Calculated properties

PBEsol gives Cd at the Al position (site 1 of 5) in Al7La2Mg (space group P-4m2, No. 115) (substitution level 1/28) a density of states N(E) averaged over approximately E_F ± 0.4 eV of 0.456 states/eV per atom.
v2-sregTM gives neutral antisite Mg on the Ni sublattice in Ni4MgAs2 (space group P42/mnm, No. 136) (28-atom supercell) a density of states N(E) averaged over approximately E_F ± 0.4 eV of 0.603 states/eV per atom.
r2SCAN+D3(BJ) gives Bi at the Sn position in Sn2TaHfS8 (space group C2/m, No. 12) (substitution level 1/4) a density of states N(E) averaged over approximately E_F ± 0.4 eV of 0.298 states/eV per atom.
B1WC gives hafnium(IV) oxide (space group P42/nmc, No. 137) a calculated widest band gap in the vicinity of the Fermi level of 6.067 eV and a calculated energy gap between occupied and unoccupied states of 6.067 eV. As measured, HfO2 (amorphous) has a band gap of 5.7 eV (electron energy loss spectroscopy).
MACE-MPA-0 (machine-learned potential) gives Y2TaBiO8 (space group I-4m2) a B_0 of 116 GPa.
r2SCAN gives Rh at the Zn position in indium gallium zinc oxide (space group R3m, No. 160) (substitution level 1/7) a unit-cell edge length a of 3.331 Å, a unit-cell parameter c of 25.66 Å, a doped-site bond distance d_avg, averaged over the 4 nearest neighbours of 2.105 Å and an atomic volume change ΔΩ/Ω_0 of 0.883 %.
r2SCAN+D4 predicts that Ag at the Cd position (site 1 of 2) in ZnCd2Te3 (space group Cc, No. 9) (substitution level 1/12) has a calculated widest band gap in the vicinity of the Fermi level of 1.298 eV and a calculated energy gap between occupied and unoccupied states of 0.000 eV.
r2SCAN predicts that Cu5Ta (110) (space group P4/mmm, No. 123) (7.7 Å thick film) has an average nearest-neighbor distance ⟨d_NN⟩ of 2.481 Å, a slab thickness between the outermost nuclei of 5.766 Å and a minimum interatomic distance of 2.432 Å.
BEEF-vdW predicts that Ga8Ru5CoFe2 (space group I4/mmm, No. 139) (remark: doubtful: it includes the strain energy of another functional's geometry) has an E_form of -0.2 eV per atom.
PBEsol gives ScInN2 (space group P3m1) an electron effective mass m* of 0.20 mₑ.
HISS predicts that a neutral Co vacancy in Co3MnHf2 (space group R-3m, No. 166) (24-atom supercell) has a density of states N(E) averaged over approximately E_F ± 0.4 eV of 0.403 states/eV per atom, a spin polarization near E_F of 1.08 %, a total magnetic moment per cell of 22.33 μ_B and a highest spin magnetic moment among all atomic sites of 3.587 μ_B.
PET-OMat-S (machine-learned potential) predicts that the (110) surface of PtAg3Zn4 (space group P4/mmm) (6.1 Å film) has a specific surface energy of 0.9 J m⁻².
r2SCAN predicts that tetragonal germanium monophosphide (110) (7.5 Å thick film) has a calculated bandgap energy of 0.0 eV. In experiments on bulk GeP (C2/m), the band gap is 0.9 eV.
EV93 gives a (100)-oriented film of In2Pd4Ca (roughly 8 angstroms thick, using the ordered phase's crystallographic axes) (remark: doubtful) a density of states N(E) averaged over approximately E_F ± 0.2 eV of 0.471 states/eV per atom.
SevenNet-l3i5 (machine-learned potential) predicts that VTaSi (space group P-62m, No. 189) has an E_form of -0.6 eV per atom.
PET-OMAD-S (machine-learned potential) predicts that a neutral Sb-on-As antisite in Sb3AsTe3 (space group C2/m) (42-atom cell, from the pure elements) (remark: doubtful: it includes the strain energy of another functional's geometry) has a ΔE_f of -0.4 eV.
r2SCAN gives Be at the Co position in dicobalt boride (space group I4/mcm, No. 140) (substitution level 1/16) a density of states N(E) averaged over approximately E_F ± 0.4 eV of 0.650 states/eV per atom, a spin polarization near E_F of -59.61 %, a total magnetic moment per cell of 18.75 μ_B and a highest spin magnetic moment among all atomic sites of 1.493 μ_B.
BEEF-vdW gives Mo5Ta3 (space group I4mm, No. 107) a density of states N(E) averaged over approximately E_F ± 0.2 eV of 0.508 states/eV per atom.
r2SCAN gives Pt at the Pd position (next to 6 Au and 6 Pd) in Au6Pd5 (space group C2/m, No. 12) (substitution level 1/15) a density of states N(E) averaged over approximately E_F ± 0.4 eV of 0.687 states/eV per atom.
WC predicts that Bi2In3Ca (001) (space group C2/c, No. 15) (13.2 Å thick film) has a work function of 3.8 eV.
r2SCAN gives a neutral Mo vacancy (3-fold site) in Al2Mo3Ta3C4 (space group P-3m1, No. 164) (48-atom supercell) a mean outward NN displacement Δr around the defect of -0.091 Å and a greatest distance moved by any host atom of 0.131 Å.
HSE06 gives SnPtY (10-10) (space group P-62m, No. 189) (6.4 Å thick film) a calculated bandgap energy of 0.0 eV.
r2SCAN predicts that a neutral Pd-on-Ta antisite in TaPdCu4 (space group F-43m) (24-atom cell) has a density of states N(E) averaged over approximately E_F ± 0.4 eV of 0.445 states/eV per atom.
r2SCAN+SOC gives Al2PtBa (001) (space group Cmcm, No. 63) (7.3 Å thick film) a specific surface energy of 1.0 J m⁻².
evGW0@PBEsol predicts that a neutral He interstitial in GeC (space group P63/mmc) (36-atom cell) has a calculated widest band gap in the vicinity of the Fermi level of 0.293 eV and a calculated energy gap between occupied and unoccupied states of 0.293 eV.
PBEsol predicts that zircon-type holmium(III) arsenate (110) (10.0 Å thick film) (remark: doubtful: the cells may be in different spin or electronic states, so their differences needn't come from the stated change) has a calculated bandgap energy of 0.5 eV.
LDA predicts that Pt3Mg (space group Pm-3m, No. 221) has a Poisson's ratio from the Hill-averaged bulk and shear moduli of 0.309, a v_L (polycrystal) of 4.588 km s⁻¹, a transverse sound velocity v_t of the polycrystalline aggregate of 2.412 km s⁻¹ and a Debye temperature from elastic wave velocities of 327.9 K.
r2SCAN+rVV10 predicts that the (100) surface of Fe5Pd7 (space group C2/m) (6.6 Å film) has a magnetic moment of 1.5 μB per atom.
r2SCAN+rVV10 predicts that the (10-10) surface of Zr3Co2PdAl3 (space group P-62m) (12.0 Å film) has a work function of 3.9 eV.
LDA predicts that ordered Hg0.25Zn0.75S0.75Te0.25 (11-20) (space group P3m1, No. 156) (10.0 Å thick film) has an electron affinity (EA) of 4.5 eV.
r2SCAN+rVV10 gives MoPd2 (space group Cmcm) a density of states N(E) averaged over approximately E_F ± 0.2 eV of 0.529 states/eV per atom.
HSE06 gives a (100)-oriented film of FeRuTi6 (t_film ≈ 11 Å, surface ∥ parent {110}_tet, Ni replacing the outermost Fe) a density of states N(E) averaged over approximately E_F ± 0.2 eV of 0.764 states/eV per atom.